LaY3Ag2 [P4/mmm] by DFT-r2SCAN -> average volume per atom 27.8 Å3/atom
Al2B4N3As3 [Amm2, no. 38] by r2SCAN+D3(BJ) -> calculated density 3.481 g/cm³, mean NN distance 1.697 Å, length of lattice vector a 6.668 Å, unit-cell parameter b 3.158 Å, lattice parameter c 16.49 Å, first-shell ⟨d⟩ at the Al site 1.781 Å
ordered LaAuAl0.5In0.5Ga2 [Pmm2, no. 25] by DFT-PBEsol -> formation enthalpy -0.67 eV per atom
W2Sn3Se10 [C2/m] by DFT (LDA) -> density of states within about 0.4 eV of the Fermi energy 0.464 states/eV per atom
SnSeTe [C2/m, no. 12], -1% (100) biaxial strain by DFT (LDA) (remark: doubtful: the average over energy may be far from the value at the Fermi level itself, and can even change the other way) -> density of states within about 0.2 eV of the Fermi energy 0.396 states/eV per atom
C14H10N4O4 [P-1, no. 2], under 1.5 GPa by rVV10 -> average volume per atom 9.3 Å3/atom [experiment: C14H10N4O4 (P-1) at ambient pressure: volume = 10.53 Å³/atom (298 K, diffraction)]
VRh8 [I4/mmm, no. 139] by r2SCAN+D3(BJ) -> density of states within about 0.2 eV of the Fermi energy 0.998 states/eV per atom
Sr2Ga2Bi [Cmmm], +1% biaxial strain in the (001) plane by DFT-r2SCAN -> maximum first-shell bond length around bismuth 3.164 Å, relative change in the (001) interplanar spacing -0.785 %
NaC9H7O7 [P-1, no. 2], uniaxially strained by -1.5% along [001], zero transverse strain by DFT-PBEsol (remark: doubtful: the cell isn't fully relaxed) -> low-frequency dielectric constant 4.9
HMnOBr [Pmc21], on the lattice of HMnOCl by DFT-HSE06 -> calculated bandgap 3.98 eV
K5CuSb2 [R-3m, no. 166] by DFT-HSE06 -> calculated density 2.873 g/cm³, mean NN distance 3.178 Å, length of lattice vector a 5.963 Å, lattice parameter c 28.30 Å, first-shell ⟨d⟩ at the Sb site 2.500 Å
Ca4GeTe2S3 [C2, no. 5], uniaxially strained by -1.6% along [100] by DFT-PBEsol -> calculated bandgap 1.53 eV
Pt2ZnSi [P2_1/m, no. 11] by DFT (LDA) -> density of states within about 0.2 eV of the Fermi energy 0.368 states/eV per atom
Pd3Ag6Sn2Bi [P3m1, no. 156] by DFT-HSE06 -> formation enthalpy -0.21 eV per atom
Ti2As [Pnma, no. 62] by DFT (LDA) (remark: doubtful: it includes the strain energy of another functional's geometry) -> formation enthalpy -0.93 eV per atom
InCrO2 [C2/m, no. 12] by MS-B86bl -> density of states within about 0.4 eV of the Fermi energy 0.066 states/eV per atom, largest local magnetic moment (spin contribution) 2.815 μ_B